Computed values

Sc3MoN4 (P2/c), (010) surface, 12.4 Å film; r2SCAN+SOC (remark: doubtful: it includes the strain energy of another functional's geometry); specific surface energy: 2.63 J/m²
Pd5InGe (P4/mmm), Zn substituting for Pd (12-fold site), 1 in 20; r2SCAN+D3(BJ)-ATM+SOC; density of states N(E) averaged over approximately EF ± 0.4 eV: 0.226 states/eV per atom
Pd2NiAu (R-3m), (11-20) surface, 4.1 Å film; HSE06 (remark: doubtful: the cells may be in different spin or electronic states, so their differences needn't come from the stated change); net magnetic moment μ: 0.43 Bohr magnetons per atom
CsBaTeF (P4/nmm); LDA; ΔEf: -2.40 eV/atom
W2B3 (100) (Imm2, No. 44), 12.1 Å film; MS-PBEl; density of states N(E) averaged over approximately EF ± 0.2 eV: 0.246 states/eV per atom
Sr2Cu3ZnSn4 (P-4m2, No. 115); r2SCAN; lattice constant a: 4.498 Å; cell length c: 11.12 Å
Ag2GeS3 (Cc, No. 9); r2SCAN; mean atomic volume: 22.2 A^3/atom [expt.: Ag2GeS3 (Cmc21): volume = 22.06 Å³/atom (diffraction)]
beta-MgMoO4 (C2/m, No. 12), Mn atom occupying a Mo lattice site (site 2 of 2), 1 in 4; DD-r2SCANH (remark: doubtful); computed max. energy gap near EF: 3.656 eV [expt.: undoped MgMoO4 (C2/m): band gap = 4.97 eV (single crystal, optical absorption edge)]
Hf2Zr2VN5 (C2/m, No. 12); r2SCAN; ΔEf: -1.78 eV/atom
In4GaP3As2 (100) (Imm2, No. 44), 8.3 Å film; HSEsol; EA: 3.77 eV
LaHfAu2Ga2 (Amm2), neutral Au vacancy, 24-atom cell; r2SCAN; average outward displacement of the defect's nearest neighbors: -0.137 Å; maximum change in position of a host atom: 0.141 Å
Hf2Ti4In3 (100) (C2/m, No. 12), 20.7 Å film; PBEsol; specific surface energy: 1.78 J/m²
TiAl (P3m1, No. 156), Ta atom occupying a Ti lattice site (site 1 of 5), 1 in 20; r2SCAN; density of states N(E) averaged over approximately EF ± 0.4 eV: 0.819 states/eV per atom
TiAl3, (111)-oriented film, about 11 Å thick, with Co for the outermost Al; PBEsol+DMFT; largest persistent d-electron local moment in the paramagnet: 0.339 μB; largest instantaneous d-shell magnetic moment: 1.687 μB; quasi-particle mass in units of the bare band mass: 1.394
TaRu2Fe (Fm-3m, No. 225); LDA; net magnetic moment μ: 1.12 Bohr magnetons per atom
Cu3Au-type CrPt3, Ag atom occupying a Cr lattice site, 1 in 8; EV93; density of states N(E) averaged over approximately EF ± 0.4 eV: 1.131 states/eV per atom; spin polarization near the Fermi level: 49.69 %; maximum spin magnetic moment on a single atom: 2.867 μB
Ni4ZnO5 (100) (C2/m, No. 12), 4.3 Å film; PBEsol (remark: not the ground state); average nearest-neighbor distance: 1.814 Å; geometric slab thickness excluding atomic radii: 4.787 Å; shortest interatomic distance d_min: 1.716 Å
Ca3La4, (101)-oriented film, about 11 Å thick ({771} on the underlying cubic axes), with Sr for the outermost Ca; BLYP; WF: 1.31 eV
Na2PbMnCl6 (R3, No. 146), Br atom occupying a Cl lattice site (site 1 of 2), 1 in 24; LDA; net spin magnetisation per cell: 20 μB; maximum spin magnetic moment on a single atom: 4.764 μB
Ru3GeSi2 (P4/mmm, No. 123); PBEsol; softest optical mode frequency at q = 0 (negative if unstable): 94.68 1/cm
CaAuBiSe3 (100) (P21/m, No. 11), 15.1 Å film; HSE06; EA: 4.13 eV
Na2Li2NpO5 (Cm, No. 8), Ag atom occupying a Na lattice site (site 1 of 2), 1 in 8; r2SCAN; net spin magnetisation per cell: 4 μB; maximum spin magnetic moment on a single atom: 0.973 μB
Pt4NiCu5 (C2/m); SevenNet-l3i5 (machine-learned potential); ΔEf: -0.14 eV/atom
HfTi4MoN6 (100) (C2/m, No. 12), 9.1 Å film; r2SCAN; average nearest-neighbor distance: 2.042 Å; geometric slab thickness excluding atomic radii: 7.676 Å; shortest interatomic distance d_min: 1.917 Å